compound  symmetry  case  functional  remark  result  measured
Hf4AuC2P  P-6m2  -  r2SCAN  -  electrical resistivity at 300 K 43.3 μΩ·cm  -
Ag3LaZn2  P6/mmm  -  PBEsol  -  K0 90 GPa  -
CaMgO8W2  I-4  -  HSE06+BSE  -  electron–hole binding energy of the lowest direct excitonic state 1.111 eV; lowest optically allowed excitonic transition energy 4.101 eV; 589 nm refractive index with excitonic contributions included 2.144  -
AsTaY  I4/mmm  (001) biaxial strain, ε = +1.5%  optB88-vdW  -  average volume per atom 20.9 Å3/atom  -
Cd4MgSe5  R3m  (0001) biaxial strain, ε = +1.2%  PET-OMAD-S (machine-learned potential)  -  lowest zone-centre optic mode frequency (negative when imaginary) 23.61 cm^-1  -
Cs4AuI2Cl  P2/m  -  r2SCAN+D3(BJ)-ATM+SOC  -  formation energy per atom -1.59 eV atom⁻¹  -
Pt  I4/mmm  -  AM05  -  electronic DOS in a window of about ±0.2 eV centered on the Fermi energy 1.137 states/eV per atom; ⟨vF⟩ 6.500 10⁵ m/s  -
CuIr2Zn  C2/m  -  LDA  -  lowest zone-centre optic mode frequency (negative when imaginary) 107.9 cm^-1  -
GaMoTi2  P4/mmm  -  MS1  -  formation energy per atom -0.43 eV atom⁻¹  -
AgInSeS  I212121  -  SOGGA  -  largest normal-mode wavenumber at the simulation cell's Brillouin-zone center 303.3 cm^-1; formation energy referenced to the I-42d phases of AgInSe2 and AgInS2 2.704 meV per atom  -
L10 IrMn  P4/mmm  -  vdW-DF-C09  -  net magnetization 0.00 μB per atom  -
Hf3MoRu2  P4/mmm  -  rMS-RPBEl  -  electronic DOS in a window of about ±0.2 eV centered on the Fermi energy 0.646 states/eV per atom  -
AlGeW6  Pm-3  -  HSE06  -  K0 285 GPa  -
BiF5N2  Immm  sheared by +2.4% between the [010] and [100] axes  r2SCAN+D3(BJ)  -  average nearest-neighbour interatomic distance 1.767 angstrom; d_min(F–first shell) 1.962 angstrom; maximum first-shell bond length around fluorine 2.139 angstrom  -
AlY3  Pm-3m  -  LDA  -  average volume per atom 25.2 Å3/atom  -
Mg3Y2Mn  P4/mmm  -  rMS-RPBEl  doubtful: it relaxed to a cell whose proportions differ from the given one's by over 8%  average volume per atom 25.1 Å3/atom  -
N4NbZr3  Pmmm  -  PBEsol+DMFT  -  largest paramagnetic-state d-shell local moment at long times 0.119 μB; maximum short-time (τ = 0) d-shell moment 1.607 μB; mass enhancement factor 1.054  -
Lu3O4S3Sc  Amm2  -  r2SCAN  -  lowest zone-centre optic mode frequency (negative when imaginary) 73.32 cm^-1; mean electronic dielectric constant ε∞ 6.054; zero-frequency electronic refractive index (directional average) 2.461  -
RbHS  P21/m  +1.5% biaxial strain in the (010) plane, other dimensions held  RS-DDH  -  calculated energy gap 5.79 eV  -
In2Li2Se3Te  C2  -  r2SCAN  -  calculated energy gap 1.95 eV  -
SrZn2Ge2  C2/m  -  OFR2  -  electronic DOS in a window of about ±0.2 eV centered on the Fermi energy 0.129 states/eV per atom  -
ditungsten nitride (W2N)  Pmmn  -  HSE06  -  calculated energy gap 0.00 eV  -
L10 RhV  -  -  rMS-RPBEl  -  electronic DOS in a window of about ±0.2 eV centered on the Fermi energy 1.050 states/eV per atom; ⟨vF⟩ 4.457 10⁵ m/s  -
AlAuCuZr  F-43m  -  MACE-MPA-0 (machine-learned potential)  without LO-TO splitting  highest optical phonon frequency at Γ 224 cm^-1  -
lithium thioindate (LiInS2)  R-3m  -  HSE06  -  calculated energy gap 2.67 eV  LiInS2 (Pna21): band gap = 3.56 eV (298 K)
AgCa2CuLa2P4  Cm  -  HSE06  -  calculated energy gap 0.78 eV  -
wurtzite silicon carbide  -  -  AM05  -  average volume per atom 10.3 Å3/atom  volume = 10.34 Å³/atom (diffraction)
V3CrRu4  Im-3m  -  r2SCAN  doubtful  formation energy per atom -0.24 eV atom⁻¹  -
CdCoSe4Sn  I-4  -  PBEsol  not the ground state  net magnetization 0.43 μB per atom  -
Na3Ag2AuC6  C2/m  -  PBEsol  -  static dielectric constant ε0 6.8  -
Co4V3Zn  R-3m  -  r2SCAN  without LO-TO splitting  highest optical phonon frequency at Γ 288 cm^-1  -
HfSe6SnZr  P312  (0001) biaxial strain, ε = -1%  r2SCAN+D3(BJ)  -  strain-induced change in total energy 2.153 meV per atom; average in-plane stress (σxx + σyy)/2 (tensile > 0) -1.352 GPa  -